First-principles data

1. Mg₃ZnCd (space group Imm2): LDA calculated band gap Eg 0.00 eV
2. M-type YTaO₄: PET-OMAD-S (machine-learned potential) κl,avg (300 K) 5.131 W/(m·K), average lattice thermal conductivity of the isotopically pure crystal at 300 K 5.133 W/(m·K)
3. Ti₂W₂N₃ (space group I4/mmm): PBEsol enthalpy of formation -1.15 eV/atom
4. SrCa3Pt (space group Pm-3m): BEEF-vdW atomic volume 38.5 Å³ per atom
5. La₂Ti₄PdRh₃ (space group Amm2): TPSS (remark: doubtful: it includes the strain energy of another functional's geometry) enthalpy of formation -0.53 eV/atom
6. TaSi (space group Pnma): rev-vdW-DF2 DOS within ~0.2 eV of EF 0.515 states/eV per atom
7. HfPtPd₂ (space group P4/mmm): MACE-MPA-0 (machine-learned potential) shear modulus (VRH average) 102.4 GPa, isotropic Young's modulus in the Voigt–Reuss–Hill (VRH) scheme 265.9 GPa, stiffness matrix element C11 344.9 GPa, stiffness matrix element C12 163.8 GPa, stiffness matrix element C13 161.2 GPa, stiffness matrix element C33 312.7 GPa
8. Ba₂LaTaO₆ (space group C2/m), -2% biaxial strain parallel to (001): vdW-DF2 elastic strain energy 7.915 meV atom⁻¹, mean biaxial stress (tension positive) -3.707 GPa
9. LuZrCu₂Ga₂ (space group P-6m2): r2SCAN (remark: doubtful: two programs disagree under PBEsol) direction-averaged Drude plasma frequency 3.296 eV, intraband plasma frequency ωp (E ∥ c) 3.504 eV, orientation-averaged ρλ product 13.19 10⁻¹⁶ Ω m², c-axis resistivity–mean free path product 9.862 10⁻¹⁶ Ω m²
10. K₄H₂O₂BrCl (space group Pm): HSE06+BSE EB of the lowest-lying direct exciton 1.166 eV, E_opt (first bright exciton) 4.124 eV, refractive index n at 589 nm with electron-hole interaction 1.709
11. TaV2Mo5 (space group I4/mmm): r2SCAN+SOC atomic volume 15.3 Å³ per atom
12. ZnIn2S2TeSe (space group P1): r2SCAN0 calculated band gap Eg 2.75 eV
13. TiAs2O6H2 (space group P-3), on the lattice of TiAs2O6F2: evGW0@r2SCAN calculated band gap Eg 5.91 eV
14. Tl₂Ga₂S₂TeSe (space group Pm): PET-MAD-S 1.6 (machine-learned potential) enthalpy of formation -0.42 eV/atom
15. AgGaSTe (space group I2₁2₁2₁): rev-vdW-DF2 atomic volume 26.3 Å³ per atom
16. HfHgS₂ (space group P3m1): M06-2X calculated direct band gap 2.644 eV
17. MnCo₃ (space group Pm-3m): r2SCAN DOS within ~0.2 eV of EF 0.753 states/eV per atom, Fermi velocity averaged over the Fermi surface 3.261 10⁵ m/s, DOS spin polarization near EF -58.70 %, max. atomic spin moment ms 3.570 μB; vs lab value: Co0.75Mn0.25 (alloy, Fm-3m): ordered moment 0.6 μB (for Co, average moment)
18. InScCu4 (space group F-43m): vdW-DF2 (remark: doubtful: it includes the strain energy of another functional's geometry) enthalpy of formation -0.14 eV/atom
19. Mg₈Cu₂AlZn (space group P422): r2SCAN enthalpy of formation -0.06 eV/atom
20. LiCu₂VS₃Se (space group Cm): HSE06 crystallographic density Dx 3.297 g cm⁻³, mean nearest-neighbour distance 2.249 angstrom, a-axis lattice constant 7.666 angstrom, unit cell dimension b 7.823 angstrom, c-axis length 6.053 angstrom, angle between the a and c axes of the conventional cell 92.04 degrees
21. BaCu₂P₄ (space group I4/mmm): BEEF-vdW DOS within ~0.2 eV of EF 0.348 states/eV per atom
22. Zr₄Sc₂C₃ (space group C2/m): optPBE-vdW calculated band gap Eg 0.00 eV
23. Ga₃P₂As (space group Pmm2), in the unit cell of In₃P₂As: HLE17 calculated band gap Eg 0.00 eV
24. scheelite SrWO4 (space group I41/a): CHGNet 0.3.0 (machine-learned potential) atomic volume 15.3 Å³ per atom